Simulation summary

rock-salt zirconium(IV) carbide, +0.75% (001) biaxial strain; DFT (r2SCAN) (remark: doubtful); c-axis Drude plasma frequency: 3.173 eV
fluorite-type lanthanum dihydride, -1.5% (001) biaxial strain; DFT (PBE); c-axis Drude plasma frequency: 3.831 eV; direction-averaged ρλ: 17.09 10⁻¹⁶ Ω m²; in-plane ρλ product: 16.75 10⁻¹⁶ Ω m²; ρ × λ parallel to the c axis: 17.81 10⁻¹⁶ Ω m² [lab value: LaH2 (Fm-3m): plasma energy = 3.88 eV (film, ellipsometry)]
IrAu (#187); DFT (r2SCAN); c-axis Drude plasma frequency: 6.356 eV; direction-averaged ρλ: 6.618 10⁻¹⁶ Ω m²; in-plane ρλ product: 6.933 10⁻¹⁶ Ω m²; ρ × λ parallel to the c axis: 6.066 10⁻¹⁶ Ω m²
Ti₃Ni₂ (#164); DFT (PBEsol); c-axis Drude plasma frequency: 3.355 eV; direction-averaged ρλ: 10.55 10⁻¹⁶ Ω m²; in-plane ρλ product: 10.47 10⁻¹⁶ Ω m²; ρ × λ parallel to the c axis: 10.71 10⁻¹⁶ Ω m²; polycrystalline Poisson's ratio ν (Hill average): 0.391; polycrystalline P-wave velocity: 5.627 km s⁻¹
TaNbC (#156); DFT (PBEsol) (remark: doubtful); c-axis Drude plasma frequency: 3.182 eV
WTaGe₂Si₂ (#123); DFT (PBEsol) (remark: doubtful); c-axis Drude plasma frequency: 2.667 eV; ρ × λ parallel to the c axis: 43.45 10⁻¹⁶ Ω m²
CoNiGe₂ (#123); DFT (PBEsol); c-axis Drude plasma frequency: 5.733 eV; direction-averaged ρλ: 8.398 10⁻¹⁶ Ω m²; in-plane ρλ product: 9.133 10⁻¹⁶ Ω m²; ρ × λ parallel to the c axis: 7.232 10⁻¹⁶ Ω m²
NaCl-type lutetium monosulfide, +1.5% (001) biaxial strain; DFT (PBE); c-axis Drude plasma frequency: 7.319 eV; direction-averaged ρλ: 9.446 10⁻¹⁶ Ω m²; in-plane ρλ product: 9.610 10⁻¹⁶ Ω m²; ρ × λ parallel to the c axis: 9.134 10⁻¹⁶ Ω m²